PET-OMat-S (machine-learned potential) predicts that a neutral Zn vacancy (VZn) in CdZn$_{2}$Te$_{3}$ [#36] (vs. pure elements, 36 atoms/cell) has a formation energy of 2.00 eV. PET-OMAD-S (machine-learned potential) gives Nb$_{7}$Hf$_{2}$C$_{6}$ [#1] a bulk modulus of 200 GPa. DFT-r2SCAN gives BaRhZn2 [R3m] a lowest optical phonon at the zone centre (negative if imaginary) of 37.67 cm⁻¹. DFT-PBEsol gives NaO [#194] a volume of 12.4 Å³/atom. Measurements on NaO (P-62m) find a volume of 12.40 Å³/atom (diffraction). vdW-DF2 gives a neutral vanadium antisite on the Cr site (next to 2 Cr and 6 V) in Cr$_{5}$V$_{3}$ [#229] (Cr-rich environment, 32 atoms per supercell) (remark: doubtful: it includes the strain energy of another functional's geometry) a formation energy of 0.14 eV. DFT-r2SCAN predicts that a neutral O vacancy (VO) (next to 3 Y and 1 Zr) in ZrY$_{6}$O$_{12}$ [#148] (38 atoms per supercell) has a mean outward shift of the defect site's first shell of neighbours of 0.223 Å and a largest shift of a host atom of 0.281 Å. DFT-r2SCAN gives Cu$_{2}$Ni$_{12}$PtAl [#139] a density of states within about 0.4 eV of the Fermi level of 0.944 states/eV per atom, a spin polarisation near the Fermi level of -59.94 %, a largest spin moment on one atom of 0.683 μB and an energy of mixing from PtNi6Cu and AlNi6Cu in the P4/mmm structure of -0.214 meV/atom. DFT-r2SCAN gives Au substituting for Pt (site 1 of 2) in Ti6Pt7Al16 [Fm-3m] (1 in 7) a density of states within about 0.4 eV of the Fermi level of 0.294 states/eV per atom. DFT-HSE06 gives a sheet of MnPdTe2 [R3m] (2 layers) a calculated band gap of 0.00 eV. DFT (LDA) gives an ultrathin sheet of SbSe$_{2}$ [#166] (4-layer) a calculated band gap of 0.00 eV. HLE16 predicts that Pt at the Bi position (PtBi) in rhombohedral double perovskite TaBiBa$_{2}$O$_{6}$ (site fraction 1/4) has a net spin moment of the cell of 0.930 μB and a largest spin moment on one atom of 0.633 μB. DFT-PBEsol predicts that I at the Te position (ITe) in Cu$_{3}$MoTe$_{4}$ [#215] (site fraction 1/16) has a substitution energy of 0.54 eV. DFT-HSE06 predicts that Cu$_{6}$Pt$_{7}$NiCo$_{2}$ [#1] has a magnetic moment of 0.41 μB/atom. DFT (LDA) predicts that the NiTi$_{3}$(0 0 1) surface [#63] (4.1 Å thick film) has a calculated band gap of 0.00 eV. DFT-r2SCAN gives a neutral Si antisite on the Mg site (SiMg) in AgMg$_{2}$BaSi [#107] (vs. pure elements, 25 atoms/cell) a formation energy of 0.40 eV. r2SCAN-L predicts that a neutral Cu antisite on the Sb site (CuSb) (site 1 of 3) in Cu$_{11}$Sb$_{3}$ [#6] (Cu-rich environment, 28 atoms per supercell) (remark: doubtful: it includes the strain energy of another functional's geometry) has a formation energy of 0.13 eV.